Task: estimate the PET-OMAD-S (machine-learned potential) result for Pb$_{4}$SnSe$_{5}$ (R-3m, rhombohedral) (+1% biaxial strain in the (0001) plane).
Answer: atomic volume 28.2 Å³/atom

Q: What does GGA-PBE give for In2GaAs3 (Imm2)?
A: The atomic volume is 27.5 Å³/atom.

Task: estimate the GGA-PBEsol result for CoAg2Al (P3m1) (+0.75% uniaxial strain along [11-20]).
Answer: atomic volume 14.6 Å³/atom

Task: estimate the RPBE+SOC result for CuAu-I-type GaSb$_{0.5}$As$_{0.5}$ (+0.5% biaxial strain in the (001) plane).
Answer: atomic volume 27.9 Å³/atom

Q: What does r²SCAN give for NaMnVF6 (P42nm)?
A: The atomic volume is 12.7 Å³/atom.

Q: What does GGA-PBEsol give for ordered Ga$_{0.5}$Al$_{0.5}$Bi (P-4m2, tetragonal)?
A: The atomic volume is 32.4 Å³/atom.

Q: What does PET-OMAD-S (machine-learned potential) give for Mg5ZnO6 (P31m) (at 15 GPa)?
A: The atomic volume is 10.2 Å³/atom.

Task: estimate the SevenNet-0 (machine-learned potential) result for RuCo$_{2}$PtSi$_{4}$ (R-3m, rhombohedral) (remark: doubtful: it relaxed to a cell whose proportions differ from the given one's by over 8%).
Answer: atomic volume 12.4 Å³/atom

Task: estimate the GGA-PBE result for HfSiO$_{4}$ (Ima2, orthorhombic).
Answer: atomic volume 25.6 Å³/atom
Measurements on HfSiO4 (I41/amd) find a volume of 10.73 Å³/atom (diffraction).

Q: What does GGA-PBE give for BaMgS$_{2}$ (R-3m, rhombohedral)?
A: The atomic volume is 25.0 Å³/atom.

Task: estimate the LDA result for Cu2ZrP2 (P-3m1) (+0.8% biaxial strain in the (0001) plane).
Answer: atomic volume 14.9 Å³/atom

Q: What does PET-OMAD-S (machine-learned potential) give for TaSiC$_{2}$ (P3m1, trigonal)?
A: The atomic volume is 12.2 Å³/atom.

Q: What does CHGNet 0.3.0 (machine-learned potential) give for AgCu$_{3}$O$_{2}$ (Cmce, orthorhombic)?
A: The atomic volume is 14.4 Å³/atom.

Task: estimate the SevenNet-0 (machine-learned potential) result for A15 Cr$_{3}$Si (at 16 GPa).
Answer: atomic volume 10.8 Å³/atom
As measured, Cr3Si (Pm-3n) at ambient pressure has a volume of 11.81 Å³/atom (diffraction).

Q: What does GGA-PBE give for ordered Si$_{0.625}$Ge$_{0.375}$ (P-43m, cubic)?
A: The atomic volume is 21.7 Å³/atom.

Q: What does GFN1-xTB (tight binding) give for ordered Hf$_{0.25}$Ti$_{0.75}$O$_{2}$ (Cmmm, orthorhombic) (-1.5% biaxial strain in the (010) plane)?
A: The atomic volume is 9.4 Å³/atom.